First-principles data

Si₂CGe [Pmm2], neutral V(Ge) center (site 2 of 3), 48-atom cell, from the pure elements
functional: DFT-LDA
remark: doubtful: it includes the strain energy of another functional's geometry
E_f: -0.2 eV

Zr4NS [I41md], (100) surface, 7.9 Å film
functional: HSE06 hybrid DFT
electron work function: 3.2 eV

Ti₂VAu [P4₂/mmc], Zr(Ti) center, 1 in 16
functional: HSE06 hybrid DFT
remark: doubtful: it includes the strain energy of another functional's geometry
ΔE_sub: 0.5 eV

Ba₄Pd₃ [I4̄3d], neutral V(Ba) center, 28-atom cell
functional: r2SCAN+SOC
DOS within ~0.4 eV of EF: 0.504 states/eV per atom

cubic perovskite BaMoO3 [Pm-3m], Ag substituting for Mo, 1 in 8
functional: DFT (PBEsol)
remark: doubtful
ΔE_sub: 4.5 eV

TaNb₈ [I4/mmm], (1 0 0) slab, 19.6 Å film
functional: r2SCAN+SOC
DOS within ~0.2 eV of EF: 1.200 states/eV per atom

Rh5Sn [C2/m], (010) surface, 7.8 Å film
functional: vdW-DF-cx
DOS within ~0.2 eV of EF: 1.655 states/eV per atom

Mg₆Pd₂Cu [P3̄m1], Au(Cu) center, 1 in 4
functional: r2SCAN+rVV10
DOS within ~0.4 eV of EF: 0.311 states/eV per atom

In₂Se [Cmcm], (0 0 1) slab, 15.0 Å film
functional: HSE06 hybrid DFT
electron work function: 4.1 eV

CsSbF4 [C2], (100) surface, 15.1 Å film
functional: r2SCAN meta-GGA
surface energy σ: 0.1 J m-2

TaRuGe [P6̄m2], (112̄0) slab, 6.4 Å film
functional: r2SCAN meta-GGA
calculated band gap Eg: 0.0 eV

SrPtAl₂Si [I4mm], (1 0 0) slab, 8.4 Å film
functional: DFT (PBEsol)
electron work function: 3.9 eV

Mn₂AuN [R3̄m], (112̄0) slab, 8.6 Å film
functional: WC
DOS within ~0.2 eV of EF: 0.638 states/eV per atom
degree of spin polarisation around EF: -20.18 %
maximum atom-resolved spin moment: 3.131 μB

ScInN₂ [P3m1], (112̄0) slab, 7.1 Å film
functional: HISS
calculated band gap Eg: 2.6 eV

TaRh₂ [I4₁/amd], (1 0 1) slab, 7.6 Å film
functional: HSE06 hybrid DFT
electron work function: 4.3 eV

MgHgTe₂ [P3m1]
functional: DFT (PBEsol)
effective mass of electrons: 0.04 m_e

PdGaO₂ [R3̄m], (112̄0) slab, 7.3 Å film
functional: HSE06 hybrid DFT
DOS within ~0.2 eV of EF: 0.062 states/eV per atom

Mn₃Cu₃Se₈ [R3̄m], Co(Cu) center (4-fold site), 1 in 6
functional: HSE06 hybrid DFT
remark: doubtful
net μ_spin per cell: 15.75 μB
maximum atom-resolved spin moment: 3.749 μB

IrSb₂ [P2₁/c], (0 0 1) slab, 12.2 Å film
functional: N12-SX
calculated band gap Eg: 0.0 eV
experiment: bulk IrSb2 (P21/c): band gap 0.98 eV (polycrystal, from high-temperature transport measurements)

HfZrTaSe₆ [P3m1], P(Se) center (site 2 of 6), 1 in 24
functional: r2SCAN meta-GGA
DOS within ~0.4 eV of EF: 0.293 states/eV per atom

UCoP₂ [P4/nmm], (1 0 0) slab, 5.5 Å film
functional: DFT (PBEsol)
net magnetic moment μ: 0.5 μB/atom

In2PAs [Cm], (010) surface, 4.2 Å film
functional: r2SCAN+D3(BJ)-ATM
ionization potential: 5.5 eV

Ba8Pd3P [R-3m], Se substituting for P, 1 in 4
functional: BEEF-vdW
DOS within ~0.4 eV of EF: 0.807 states/eV per atom

WSi [P4/nmm], As(Si) center, 1 in 16
functional: r2SCAN meta-GGA
DOS within ~0.4 eV of EF: 0.278 states/eV per atom

CuGa₅O₈ [F4̄3m], S(O) center (next to 4 Ga), 1 in 16
functional: r2SCAN meta-GGA
DOS within ~0.4 eV of EF: 0.224 states/eV per atom
net μ_spin per cell: 0.060 μB
maximum atom-resolved spin moment: 0.057 μB

La₄Ir₈Si₇Ge [I4̄2m]
functional: r2SCAN meta-GGA
volume: 18 Å³ per atom

Sn₂S₃, 2D form
functional: HISS
ionization potential: 6.4 eV

Au₄ZnGe [Fddd], (0 1 0) slab, 11.3 Å film
functional: HSE06 hybrid DFT
calculated band gap Eg: 0.0 eV

MgLaY, (100)-oriented film, about 8 Å thick
functional: HSE06 hybrid DFT
calculated band gap Eg: 0.0 eV

HfZrNb₂Sn₂ [I4mm]
functional: BLYP
remark: doubtful: it includes the strain energy of another functional's geometry
enthalpy of formation: -0.2 eV atom⁻¹

Cu₂HfSSe₂ [C2/m], (0 0 1) slab, 19.9 Å film
functional: DFT (PBEsol)
calculated band gap Eg: 0.4 eV

CoPSe [Pbca], (0 0 1) slab, 11.1 Å film
functional: HSE06 hybrid DFT
ionization potential: 5.4 eV